Benchmark for Cs2NpBr6 (Fm-3m)

### Formation energy
| source | value | notes |
|---|---|---|
| r2SCAN+U | -1.923 eV/atom | calculated |
| MACE-MPA-0+D3(BJ) (machine-learned potential) | -1.821 eV/atom | calculated |
| r2SCAN+rVV10 | -1.94 eV/atom | calculated |
| GGA-PBEsol | -1.659 eV/atom | calculated |
| measured | -1682 kJ/mol, or -1.937 eV/atom | formation enthalpy, 298.15 K, selected value of the NEA critical review |

### Lattice constant a
| source | value | notes |
|---|---|---|
| GGA-PBEsol | 10.96 Å | calculated |
| measured | 11.082 Å | diffraction |